DFT results

As measured, B2W (P63/mmc) has a band gap of 0 eV (metallic, no gap). With revPBE, we obtain for B2W in No. 166 a theoretical band gap of 0.00 eV. In experiments on HfO2 (monoclinic, P21/c), the band gap is 5.7 eV. Calculations on cubic HfO2 in Fm-3m with GW (G0W0@PBE) yield a theoretical band gap of 5.08 eV. With DFT (PBEsol), we obtain for Sr2TiSnO6 in Pmm2 a theoretical band gap of 2.35 eV. With hybrid DFT (HSE06), we obtain for a two-dimensional crystal of S3Sc4Se3 a theoretical band gap of 2.49 eV. With GW (G0W0@PBEsol), we obtain for CuPt-ordered GaAlAs2 in R3m a theoretical band gap of 0.64 eV. With HSE06@PBE, we obtain for GeO4Sn2Zn in No. 8 (ε_biax = +2.4% in the (100) plane) a theoretical band gap of 2.07 eV. As measured, AgBiBr6Cs2 (double perovskite, Fm-3m) has a band gap of 2.19 eV (earlier high-pressure experiment). With DFT (PBE), we obtain for AgBiBr6Cs2 in No. 123 (ordered P4/mmm structure with 67% unlike-atom pairs) a theoretical band gap of 0.20 eV. With GW (G0W0@LDA), we obtain for CsNaSe in No. 216 a theoretical band gap of 2.62 eV. Calculations on Al3GaIn2P6 in No. 115 (ε_biax = -3% in the (110) plane) with HSE06@PBE yield a theoretical band gap of 1.97 eV. Calculations on LiOPS in No. 156 with DFT (PBEsol) yield a theoretical band gap of 1.40 eV. When Al2O3 (R-3c) is measured, the band gap is 9.0 eV. Calculations on alpha-Al2O3 with HSE06@PBE yield a theoretical band gap of 7.98 eV. As measured, MgTe (F-43m) has a band gap of 3.6 eV. With DFT (PBEsol), we obtain for MgTe in No. 225 (starting from the P3221 structure) a theoretical band gap of 0.43 eV. With WC, we obtain for Ge2Si3 in No. 160 a theoretical band gap of 0.52 eV. Calculations on BrCu2N2Nb in No. 187 (ε_biax = +4.5% in the (10-10) plane, all other strains zero) with DFT (LDA) yield a theoretical band gap of 0.00 eV. Calculations on a sheet of SnGeTe4 with MS2 yield a theoretical band gap of 0.00 eV. Calculations on Ag2BaO2 in No. 141 with HSE06@PBE yield a theoretical band gap of 3.11 eV. Experimentally, unstrained BP (F-43m) has a band gap of 2.0 eV (298 K). Calculations on zinc-blende BP in F-43m (-1.5% uniaxial strain along [111], other dimensions held) with GW (G0W0@PBE) yield a theoretical band gap of 1.78 eV. In the lab, GeS0.25Se0.75 (alloy, Pnma) shows a band gap of 1.27 eV (nanostructure, diffuse reflectance). With DFT (LDA), we obtain for Ge4SSe3 in No. 6 (ε_biax = -1.6% in the (001) plane) a theoretical band gap of 0.39 eV. Measurements on unstrained S2W (3R, R3m) find an optical gap of 2.07 eV. With GW (G0W0@PBE), we obtain for rhombohedral S2W (ε_biax = -1% in the (10-10) plane) a theoretical band gap of 1.30 eV. In experiments on unstrained ZnGeN2 (orthorhombic, Pna21), the band gap is 3.3 eV. With HSE06@PBE, we obtain for ZnGeN2 in P21/c (-1% uniaxial strain along [100]) a theoretical band gap of 2.78 eV. Calculations on GeSeSn2Te2 in No. 164 with DFT (PBE) yield a theoretical band gap of 0.00 eV. With PBE0@PBE, we obtain for CdHgS4Zn2 in No. 8 a theoretical band gap of 2.54 eV. Calculations on MoN2Zr in No. 187 (+1.5% shear deformation between [1-100] and [11-20]) with RPBE yield a theoretical band gap of 0.00 eV. Calculations on O2PbZn in No. 99 with HSE06@PBE yield a theoretical band gap of 2.85 eV. Calculations on Pd5PtSn2 in No. 25 (at a pressure of 2.5 GPa) with DFT (PBE) yield a theoretical band gap of 0.00 eV. With B3LYP, we obtain for Cs4O6TeW in No. 143 (+6.75% shear deformation between [1-100] and [11-20]) a theoretical band gap of 3.81 eV. With hybrid DFT (HSE06), we obtain for In4Sb2STe8 in C2/m a theoretical band gap of 0.00 eV. Calculations on SSeZn2 in No. 216 with GLLB-SC yield a theoretical band gap of 2.53 eV. As measured, Ge2Sb2Te5 (hexagonal, P-3m1) at ambient pressure has an optical gap of 0.5 eV. With r2SCAN+rVV10, we obtain for hexagonal Ge2Sb2Te5 (at a pressure of 1.5 GPa) a theoretical band gap of 0.00 eV. Experiment gives GeMgO3 (Pbca) at ambient pressure an optical gap of 5.68 eV (polycrystal, 295 K, diffuse reflectance). With HSE06@PBE, we obtain for ilmenite-type GeMgO3 in No. 148 (at a pressure of 2.5 GPa) a theoretical band gap of 5.99 eV. Calculations on S2Se4Sn3 in No. 164 with GW (G0W0@PBE) yield a theoretical band gap of 1.19 eV. Experiment gives unstrained MnSe (NaCl type, Fm-3m) a band gap of 2.5 eV. With hybrid DFT (HSE06), we obtain for MnSe in No. 119 (ε_biax = +1% in the (110) plane) a theoretical band gap of 2.77 eV.